Computed values

Q: What does PET-OMat-S (machine-learned potential) give for Hf2CoRu3Si4 (C222)?
A: The lowest ω_opt(Γ) (< 0 if imaginary) is 55.71 cm-1.

Q: What does DFT-PBE give for ordered Si0.5Ge0.5 (Amm2)?
A: The hole eff. mass (directional harmonic avg.) is 0.141 m0.

Task: estimate the DFT-r2SCAN result for In2Ga2SSe3 (P3m1) (remark: doubtful: it includes the strain energy of another functional's geometry).
Answer: heat of formation -0.68 eV per atom

Task: estimate the DFT-PBEsol result for Li4Ag2ZnSn (R3m).
Answer: DOS within ~0.2 eV of EF 0.269 states/eV per atom

Task: estimate the DFT-PBEsol result for Ba3ZrPb2O9 (P-3m1).
Answer: lowest ω_opt(Γ) (< 0 if imaginary) -86.85 cm-1

Task: estimate the DFT-PBEsol result for TiZr2O6 (Immm) (under 4 GPa).
Answer: mean atomic volume 10.1 Å³/atom

Task: estimate the DFT-PBE result for CuHgSBr (Pmma) (+2% biaxial strain in the (100) plane).
Answer: strain energy 2.334 meV/atom and half-trace of the in-plane stress tensor (compression negative) 0.773 GPa

Task: estimate the optB88-vdW result for CdSnSi2O6 (C2/c) (+2.4% biaxial strain in (001), no Poisson relaxation).
Answer: calculated E_gap 2.78 eV

Task: estimate the DFT-r2SCAN result for ordered Ta0.5Nb0.5C (P-6) (+1.6% equibiaxial strain in (0001)).
Answer: mean atomic volume 12.4 Å³/atom

Q: What does DFT-PBE give for Ni2CuSn (Amm2) (+2.25% shear strain between [010] and [001])?
A: The average nearest-neighbor distance ⟨dNN⟩ is 2.571 Å, the shortest bond length from Sn to its first coordination sphere is 2.637 Å and the largest Sn–ligand distance in the first coordination shell is 2.744 Å.

Q: What does DFT-PBEsol give for B20 FeSi?
A: The GH is 149.3 GPa, the Young's modulus (Voigt–Reuss–Hill average) is 371.1 GPa, the stiffness matrix element C11 is 417.6 GPa, the stiffness matrix element C12 is 151.7 GPa, the stiffness matrix element C44 is 161.3 GPa and the Voigt-Reuss-Hill Poisson ratio ν_VRH is 0.243.
In experiments on FeSi (P213), the shear modulus is 116.5 GPa (ultrasonic interferometry with synchrotron X-rays), the Young's modulus is 310 GPa, the C11 is 316.7 GPa (single crystal, 300 K), the C12 is 113 GPa (single crystal, 300 K) and the C44 is 125.2 GPa (single crystal, 300 K).

Task: estimate the DFT-PBE result for ordered Ga0.5Al0.5P (P-4m2) (+1.6% [100] uniaxial strain, lateral dimensions fixed).
Answer: average nearest-neighbor distance ⟨dNN⟩ 2.391 Å, shortest bond length from Al to its first coordination sphere 2.386 Å and largest Al–ligand distance in the first coordination shell 2.398 Å

Task: estimate the vdW-DF result for CSi7 (R3m).
Answer: DOS within ~0.2 eV of EF 0.036 states/eV per atom

Q: What does HSE06@PBE give for NbS2Cl2 (C2/m) (under uniaxial strain of -3.6% in the [001] direction)?
A: The calculated E_gap is 2.15 eV.
In experiments on unstrained NbS2Cl2 (C2/m), the band gap is 1.89 eV (single crystal, 298 K, indirect, optical absorption).

Q: What does MACE-MPA-0 (machine-learned potential) give for CoPt2Cu (Pmmm) (remark: without LO-TO splitting)?
A: The top zone-centre optical mode is 205 cm-1.

Q: What does PBE+D3(BJ) give for Zr3TaTe8 (P2/m) (remark: doubtful: the average over energy may be far from the value at the Fermi level itself, and can even change the other way)?
A: The DOS within ~0.4 eV of EF is 0.435 states/eV per atom.

Task: estimate the DFT (LDA) result for rocksalt CdTe (Fm-3m).
Answer: mean atomic volume 26.3 Å³/atom
As measured, CdTe (F-43m) has a volume of 34.01 Å³/atom (diffraction).

Q: What does rVV10 give for 2H-WSe2?
A: The K0 is 51 GPa.
As measured, WSe2 (P63/mmc) has a bulk modulus of 72 GPa.

Task: estimate the PET-OMat-S (machine-learned potential) result for CuAl (Pm-3m).
Answer: mean atomic volume 13.2 Å³/atom
As measured, CuAl (C2/m) has a volume of 14.03 Å³/atom (diffraction).

Task: estimate the DFT-PBE result for M'-type YTaO4.
Answer: hole eff. mass (directional harmonic avg.) 2.071 m0

Q: What does revTPSS give for Ti2NbCP2 (P3m1)?
A: The DOS within ~0.2 eV of EF is 0.585 states/eV per atom.

Q: What does DFT-PBEsol give for CuSe (P42/mmc)?
A: The lowest ω_opt(Γ) (< 0 if imaginary) is 108.0 cm-1.

Q: What does DFT-PBE give for Y4MnCuTi2O12 (P-1) (-4.5% biaxial strain in (001), no Poisson relaxation)?
A: The average nearest-neighbor distance ⟨dNN⟩ is 1.975 Å, the shortest bond length from Mn to its first coordination sphere is 1.875 Å and the largest Mn–ligand distance in the first coordination shell is 2.114 Å.

Q: What does DFT-PBEsol give for AuSe2 (Pnnm) (remark: doubtful: it relaxed to a cell whose proportions differ from the given one's by over 8%)?
A: The mean atomic volume is 23.9 Å³/atom.